Computed values

Compound, Symmetry, Case, Theory, Remark, Result, lab value
cubic FeCuSn, "F-43m, cubic", -, DFT (r2SCAN), -, ρ 7.64 g cm⁻³; cohesive energy 3.68 eV atom⁻¹; N(EF) 0.562 per eV per atom, -
tetragonal BaZrO2, "P42/mmc, tetragonal", -, DFT (r2SCAN), -, total magnetic moment per atom 0.0 μ_B/atom, -
orthorhombic NaCdAs, "Pnma, orthorhombic", -, the relaxation of a second structure type (r2SCAN), -, change in DFT band gap on going to the half-Heusler structure -0.09 eV; relative change in volume on going to the half-Heusler phase 3.4 %, -
Cu3AlP2, Pmm2, -, r2SCAN+rVV10, -, E_form -0.3 eV atom⁻¹, -
rhombohedral TaCo3CuAs4, "R3m, rhombohedral", -, r2SCAN+rVV10, -, E_form -0.1 eV atom⁻¹, -
orthorhombic Ni2Ir2S5, "Pbcn, orthorhombic", -, r2SCAN+rVV10, -, atomic volume 15 Å^3/atom, -
tetragonal FeCrN2, "I-42d, tetragonal", -, DFT (r2SCAN), -, maximum atomic magnetic moment μ_max 3.26 μ_B; saturation magnetization 0.54 T; magnitude of the spin polarization at the Fermi level 100 %; energy of the lowest non-ferromagnetic order relative to the ferromagnetic state -267 meV per magnetic atom, -
rhombohedral Y6B, "R-3m, rhombohedral", -, DFT (r2SCAN), the magnetic order is undecided, total magnetic moment per atom 0.5 μ_B/atom, -
tetragonal Ni2CrO5, "I41/amd, tetragonal", -, r2SCAN+U, -, bulk modulus B0 134 GPa, -
Ba3MgTe4, P63/mmc, -, DFT (r2SCAN), -, calculated E_gap 1.6 eV, -
monoclinic CaMnSiO5, "C2/c, monoclinic", -, DFT (r2SCAN), -, bulk modulus B0 149 GPa, -
Cr2Se2IBr, P3m1, -, r2SCAN+rVV10, the magnetic order is undecided, maximum atomic magnetic moment μ_max 3.01 μ_B; saturation magnetization 0.48 T; energy of the lowest non-ferromagnetic order relative to the ferromagnetic state 0.0 meV per magnetic atom, -
tetragonal BaYNiO4, "P4/mmm, tetragonal", -, r2SCAN+U, -, E_form -2.5 eV atom⁻¹, -
tetragonal MgTi4Mn2, "I4/mmm, tetragonal", -, DFT (r2SCAN), -, total magnetic moment per atom 0.0 μ_B/atom, -
tetragonal FeCuAsI, "P4/nmm, tetragonal", -, r2SCAN+rVV10, -, maximum atomic magnetic moment μ_max 2.88 μ_B; saturation magnetization 0.00 T; magnitude of the spin polarization at the Fermi level 0.00 %; energy of the lowest non-ferromagnetic order relative to the ferromagnetic state -271 meV per magnetic atom, -
tetragonal YBiSnO6, "I4mm, tetragonal", -, r2SCAN+rVV10, -, E_form -2.0 eV atom⁻¹, -
cubic perovskite BaMoO3(2 1 0) surface, "Pm-3m, cubic", -, DFT (r2SCAN), -, electron work function 2.4 eV, -
tetragonal PmUSn3, "P-4m2, tetragonal", -, DFT (r2SCAN), -, E_form -0.5 eV atom⁻¹, -
MAB phase Mn2AlB2, "Cmmm, orthorhombic", "j: 1.0, double counting: fixed, kelvin: 600", "PBEsol+DMFT at 600 K with J = 1 eV and a fixed double counting, paramagnetic", -, "calculated paramagnetic-phase band gap from dynamical mean-field theory 0.0 eV; DMFT mass renormalization 4.50; DMFT Sommerfeld coefficient Cel/T per formula unit 90.3 mJ/(mol K²); DMFT long-time local moment along one axis in the paramagnetic state, maximum over sites 1.60 μ_B; largest DMFT instantaneous on-site magnetic moment (z component) 2.50 μ_B", "Mn2AlB2 (Cmmm): band gap = 0 eV (metallic, no gap)"
monoclinic Be2B2O5, "C2, monoclinic", -, DFT (r2SCAN), -, ρ 3.11 g cm⁻³; energy above the convex hull of competing phases 62 meV/atom; cohesive energy 6.46 eV atom⁻¹, -
monoclinic BaSiBi, "C2/m, monoclinic", -, DFT (r2SCAN), -, ρ 6.12 g cm⁻³; energy above the convex hull of competing phases 178 meV/atom; cohesive energy 3.55 eV atom⁻¹; N(EF) 0.12 per eV per atom, -
orthorhombic Pd3P, "Pmmn, orthorhombic", -, "the learned potential PET-MAD, at its own relaxed structure and not DFT's", -, V0 (MLIP-relaxed structure) 15.03 Å^3/atom; MLFF-predicted E_form after MLFF relaxation -0.393 eV atom⁻¹; energy relative to competing phases from a machine-learning potential at its own optimized geometries 126 meV/atom, Pd3P (Pnma): volume = 14.35 Å³/atom (diffraction)
monoclinic BiSc3O6, "P2/c, monoclinic", -, r2SCAN+rVV10, -, total magnetic moment per atom 0.0 μ_B/atom, -
triclinic Ba2CuTaTe5, "P-1, triclinic", -, DFT (r2SCAN), -, atomic volume 38 Å^3/atom, -
rhombohedral ScIn3Se6, "R3m, rhombohedral", -, r2SCAN+rVV10, -, atomic volume 27 Å^3/atom, -
orthorhombic La3Rh4Zn4, "Immm, orthorhombic", -, "r2SCAN+DMFT at 600 K with a fixed double counting, paramagnetic", -, "calculated paramagnetic-phase band gap from dynamical mean-field theory 0.0 eV; DMFT mass renormalization 1.04; DMFT Sommerfeld coefficient Cel/T per formula unit 10.9 mJ/(mol K²); largest DMFT instantaneous on-site magnetic moment (z component) 1.10 μ_B; DMFT long-time local moment along one axis in the paramagnetic state, maximum over sites 0.03 μ_B", -
rhombohedral LaAlGe3, "R-3m, rhombohedral", -, DFT (r2SCAN), -, total magnetic moment per atom 0.0 μ_B/atom, -
rhombohedral CdAlSbTe, "R3m, rhombohedral", -, hybrid DFT (HSE06), -, calculated E_gap 1.8 eV, -
NbTcO4, I41md, -, DFT (r2SCAN), -, maximum atomic magnetic moment μ_max 1.03 μ_B; saturation magnetization 0.00 T; energy of the lowest non-ferromagnetic order relative to the ferromagnetic state -205 meV per magnetic atom, -
orthorhombic Y3Pt5Si, "Imma, orthorhombic", -, "the learned potential PET-MAD, at its own relaxed structure and not DFT's", -, V0 (MLIP-relaxed structure) 18.94 Å^3/atom; MLFF-predicted E_form after MLFF relaxation -1.283 eV atom⁻¹; energy relative to competing phases from a machine-learning potential at its own optimized geometries -9 meV/atom, -
trigonal SrRu3O9, "P-3m1, trigonal", -, DFT (r2SCAN), -, atomic volume 14 Å^3/atom, -
monoclinic Fe2GeO5, "C2/c, monoclinic", -, DFT (r2SCAN), -, total magnetic moment per atom 0.0 μ_B/atom, -